tetragonal Al3Mo2 (I4/mmm, #139) by PBE+SOC → average DOS within approximately ±0.2 eV of the Fermi level 0.546 states/eV per atom
RuO2 (P42/mnm), on the lattice of RhO2 by PBE+SOC → average DOS within approximately ±0.2 eV of the Fermi level 0.559 states/eV per atom
MgCNi3 (Pm-3m), +2% biaxial strain in the (001) plane, other dimensions held by DFT (PBEsol) → average DOS within approximately ±0.2 eV of the Fermi level 0.882 states/eV per atom, directionally averaged bare plasma frequency 3.245 eV, intraband plasma frequency ω_p (E ∥ ab) 3.259 eV, bare c-axis plasma frequency ω_p,c 3.215 eV, directionally averaged resistivity–mean free path product 11.53 10⁻¹⁶ Ω m², basal-plane ρλ 11.34 10⁻¹⁶ Ω m² [experiment: unstrained MgCNi3 (Pm-3m): plasma energy 2.11 eV (polycrystal, 300 K, Drude-Lorentz fit to infrared conductivity)]
hexagonal AuScGe (P63mc, #186), under 2.5 GPa pressure by WC (remark: doubtful) → average DOS within approximately ±0.2 eV of the Fermi level 0.185 states/eV per atom
AlB2-type ZrB2 (P6/mmm), +0.8% uniaxial strain along [11-20] by r2SCAN meta-GGA → average DOS within approximately ±0.2 eV of the Fermi level 0.097 states/eV per atom, directionally averaged bare plasma frequency 4.457 eV, directionally averaged resistivity–mean free path product 23.55 10⁻¹⁶ Ω m², strain energy 1.120 meV per atom, σ (uniaxial, tension positive) 4.290 GPa
rhombohedral Y2Ni3S2 (R-3m, #166), in the unit cell of Ni3In2S2 by DFT-LDA → average DOS within approximately ±0.2 eV of the Fermi level 0.383 states/eV per atom
cubic Al3Cu (Pm-3m, #221) by WC → average DOS within approximately ±0.2 eV of the Fermi level 0.357 states/eV per atom, Fermi velocity averaged over the Fermi surface 12.15 10⁵ m/s
rhombohedral TaNaP2 (R-3m, #166) by DFT-LDA → average DOS within approximately ±0.2 eV of the Fermi level 0.331 states/eV per atom, Fermi velocity averaged over the Fermi surface 5.288 10⁵ m/s
cubic InFe2V (Fm-3m, #225) by DFT (PBEsol) (remark: doubtful: the average over energy may be far from the value at the Fermi level itself, and can even change the other way) → average DOS within approximately ±0.2 eV of the Fermi level 0.464 states/eV per atom
hexagonal CuSrP (P63/mmc, #194) by DFT (PBEsol) → average DOS within approximately ±0.2 eV of the Fermi level 0.124 states/eV per atom, G_Hill 49.74 GPa, polycrystalline Young's modulus (Hill) 121.7 GPa, C11 164.0 GPa, C12 36.56 GPa, C13 43.12 GPa
hexagonal NiTe (P63/mmc, #194), in the unit cell of PdTe by DFT (PBEsol) → average DOS within approximately ±0.2 eV of the Fermi level 0.749 states/eV per atom, Fermi velocity averaged over the Fermi surface 4.224 10⁵ m/s, G_Hill 13.35 GPa, polycrystalline Young's modulus (Hill) 36.42 GPa, C11 75.16 GPa, C12 47.32 GPa
cubic AlAg (P213, #198), in the unit cell of PdAl by r2SCAN meta-GGA → average DOS within approximately ±0.2 eV of the Fermi level 0.231 states/eV per atom
AuCu3-type ScIn3 (Pm-3m), on the lattice of YIn3 by DFT (PBE) → average DOS within approximately ±0.2 eV of the Fermi level 0.511 states/eV per atom, Fermi velocity averaged over the Fermi surface 6.466 10⁵ m/s
epsilon-Ti2N (P42/mnm, #136), +3.6% (001) biaxial strain, out-of-plane dimension fixed by AM05 → average DOS within approximately ±0.2 eV of the Fermi level 0.503 states/eV per atom
rhombohedral TiNaSe2 (R-3m, #166), in the unit cell of NaTiS2 by DFT (PBEsol) → average DOS within approximately ±0.2 eV of the Fermi level 0.528 states/eV per atom, Fermi velocity averaged over the Fermi surface 3.635 10⁵ m/s, directionally averaged bare plasma frequency 3.616 eV, intraband plasma frequency ω_p (E ∥ ab) 4.267 eV, bare c-axis plasma frequency ω_p,c 1.682 eV, directionally averaged resistivity–mean free path product 15.66 10⁻¹⁶ Ω m²
trigonal Al2Ta3TiC2 (P3m1, #156) by DFT (PBEsol) → average DOS within approximately ±0.2 eV of the Fermi level 0.340 states/eV per atom, G_Hill 129.5 GPa, polycrystalline Young's modulus (Hill) 317.1 GPa, C11 355.9 GPa, C12 115.0 GPa, C13 114.2 GPa
MoSiC2 (P-4m2) by r2SCAN meta-GGA → average DOS within approximately ±0.2 eV of the Fermi level 0.684 states/eV per atom, Fermi velocity averaged over the Fermi surface 3.732 10⁵ m/s, directionally averaged bare plasma frequency 5.364 eV, intraband plasma frequency ω_p (E ∥ ab) 5.616 eV, bare c-axis plasma frequency ω_p,c 4.820 eV, directionally averaged resistivity–mean free path product 7.959 10⁻¹⁶ Ω m²
cubic Mo2NbTa (Fm-3m, #225), in the unit cell of TaWMo2 by PBE+SOC → average DOS within approximately ±0.2 eV of the Fermi level 0.568 states/eV per atom, Fermi velocity averaged over the Fermi surface 8.182 10⁵ m/s
trigonal NbZrCN (P3m1, #156), in the unit cell of VNbCN by DFT (PBE) → average DOS within approximately ±0.2 eV of the Fermi level 0.206 states/eV per atom, Fermi velocity averaged over the Fermi surface 5.406 10⁵ m/s
tetragonal AlTiN2 (P4/nmm, #129) by DFT (PBEsol) → average DOS within approximately ±0.2 eV of the Fermi level 0.193 states/eV per atom
orthorhombic Ag2Mo (Immm, #71), in the unit cell of MoPt2 by MS2 → average DOS within approximately ±0.2 eV of the Fermi level 0.880 states/eV per atom, Fermi velocity averaged over the Fermi surface 3.375 10⁵ m/s, spin polarisation of the electronic states near the Fermi level 21.09 %, highest spin moment of any atom 0.639 μB
cubic AlAg2Li (Fm-3m, #225) by DFT (PBEsol) → average DOS within approximately ±0.2 eV of the Fermi level 0.269 states/eV per atom, Fermi velocity averaged over the Fermi surface 12.14 10⁵ m/s, G_Hill 37.65 GPa, polycrystalline Young's modulus (Hill) 98.69 GPa, C11 109.4 GPa, C12 75.47 GPa
WTaC2 (P3m1) by DFT-LDA → average DOS within approximately ±0.2 eV of the Fermi level 0.611 states/eV per atom, Fermi velocity averaged over the Fermi surface 3.707 10⁵ m/s
hexagonal AuLaGe (P63mc, #186) by DFT (PBE) (remark: doubtful) → average DOS within approximately ±0.2 eV of the Fermi level 0.177 states/eV per atom